{"compound": "trigonal Sc₃In₂Al₃N₈", "space_group": "No. 156", "method": "PBEsol", "formation energy [eV per atom]": -1.12}
{"compound": "Be2FeRuSi2", "space_group": "Amm2", "method": "r2SCAN", "cell volume per atom [Å^3/atom]": 10.4}
{"compound": "orthorhombic TaW₃Mo₄", "space_group": "No. 47", "system": "neutral tantalum monovacancy, relative to the pure elements, supercell of 32 atoms", "method": "HSE06", "remark": "doubtful: it includes the strain energy of another functional's geometry", "energy of formation [eV]": 5.39}
{"compound": "orthorhombic K₂CuP", "space_group": "No. 63", "system": "neutral potassium monovacancy, 32 atoms/cell", "method": "EV93", "total spin moment ms of the cell [μ_B]": 0.993, "maximum local spin moment [μ_B]": 0.047}
{"compound": "TiNi6Ge6", "space_group": "P6/mmm", "system": "(10-11) surface, 3.8 Å film", "method": "PBEsol", "D(E) averaged from about 0.2 eV below to about 0.2 eV above EF [states/eV per atom]": 0.975, "maximum local spin moment [μ_B]": 0.000}
{"compound": "monoclinic TaVIr₂Ge₂", "space_group": "No. 6", "system": "neutral iridium monovacancy (site 6 of 8), 48 atoms/cell", "method": "HSE06", "computed max. energy gap near EF [eV]": 0.915, "computed energy gap between occupied and unoccupied states [eV]": 0.915, "total spin moment ms of the cell [μ_B]": 1, "maximum local spin moment [μ_B]": 1.658}
{"compound": "monoclinic Zr₂CoNi", "space_group": "No. 11", "method": "r2SCAN", "formation energy [eV per atom]": -0.34}
{"compound": "orthorhombic La₃Zn₂Sn₂", "space_group": "No. 71", "system": "neutral tin interstitial, 35 atoms/cell", "method": "BEEF-vdW", "remark": "doubtful: a label or description may not fit the structure that was computed", "D(E) averaged from about 0.4 eV below to about 0.4 eV above EF [states/eV per atom]": 0.782}
{"compound": "tetragonal SrPdAuAs₂", "space_group": "No. 129", "system": "(100) slab, 4.5-Å-thick slab", "method": "HSE06", "remark": "doubtful", "D(E) averaged from about 0.2 eV below to about 0.2 eV above EF [states/eV per atom]": 0.275}
{"compound": "BaY2O2", "space_group": "I4/mmm", "method": "PBEsol", "remark": "without LO-TO splitting", "highest-frequency Γ mode without LO–TO splitting [1/cm]": 492}
{"compound": "Ag2Cr2SiS6", "space_group": "C2/m", "system": "(010) surface, 5.1 Å film", "method": "HSE12", "remark": "not the ground state", "maximum local spin moment [μ_B]": 3.092}
{"compound": "monoclinic Cd₃Zn₂Te₅", "space_group": "No. 8", "system": "(010) slab, 4.5-Å-thick slab", "method": "r2SCAN+rVV10", "computed bandgap [eV]": 2.50, "experiment": "Zn0.40Cd0.60Te (alloy, F-43m): band gap 1.84 eV (film, 4.5 K, exciton photoluminescence plus binding energy)"}
{"compound": "tetragonal SrRuAgP", "space_group": "No. 129", "method": "r2SCAN", "D(E) averaged from about 0.4 eV below to about 0.4 eV above EF [states/eV per atom]": 0.381}
{"compound": "tetragonal barium iron tantalate", "space_group": "No. 123", "system": "neutral iron-on-barium antisite defect, 30 atoms/cell", "method": "r2SCAN", "remark": "not the ground state", "mean outward NN displacement Δr around the defect [angstrom]": -0.007, "maximum host-atom displacement Δr_max [angstrom]": 0.263}
{"compound": "tetragonal TiRhCu₂", "space_group": "No. 139", "system": "scandium-on-titanium substitution, 1-in-9 replacement", "method": "PBEsol", "D(E) averaged from about 0.4 eV below to about 0.4 eV above EF [states/eV per atom]": 0.382}
{"compound": "tetragonal SrAg₂Te₂", "space_group": "No. 139", "system": "(100) slab, 4.2-Å-thick slab", "method": "HISS", "computed minimum vertical band gap [eV]": 1.259}
{"compound": "tetragonal SrCa₄Mg", "space_group": "No. 123", "system": "(110) slab, 8.5-Å-thick slab", "method": "HSE06", "computed bandgap [eV]": 0.00}
{"compound": "monoclinic Sc₆O₄N", "space_group": "No. 5", "method": "OFR2", "cell volume per atom [Å^3/atom]": 12.1}
{"compound": "Ga6PAs5", "space_group": "P31m", "system": "neutral As vacancy (site 1 of 2), 36-atom cell, from the pure elements", "method": "PBEsol+D3(BJ)", "remark": "doubtful: it includes the strain energy of another functional's geometry", "energy of formation [eV]": 3.04}
{"compound": "Tl2PtCl4Br2", "space_group": "I4/mmm", "method": "HLE16", "direction-averaged hole mass mh (harmonic mean) [m0]": 1.884}
{"compound": "hexagonal Ca₅Mg", "space_group": "No. 187", "system": "neutral magnesium-on-calcium antisite defect (site 2 of 3), 24-atom supercell, Mg-rich conditions", "method": "PBEsol", "energy of formation [eV]": 0.03}
{"compound": "cubic Hf₂Rh", "space_group": "No. 227", "system": "neutral hafnium-on-rhodium antisite defect, 24 atoms/cell", "method": "r2SCAN", "mean outward NN displacement Δr around the defect [angstrom]": 0.082, "maximum host-atom displacement Δr_max [angstrom]": 0.237}
{"compound": "orthorhombic CaPdCd", "space_group": "No. 62", "method": "PBEsol", "D(E) averaged from about 0.4 eV below to about 0.4 eV above EF [states/eV per atom]": 0.419}
{"compound": "tetragonal PtAg₃", "space_group": "No. 139", "method": "MACE-MPA-0 (machine-learned potential)", "remark": "without LO-TO splitting", "highest-frequency Γ mode without LO–TO splitting [1/cm]": 161}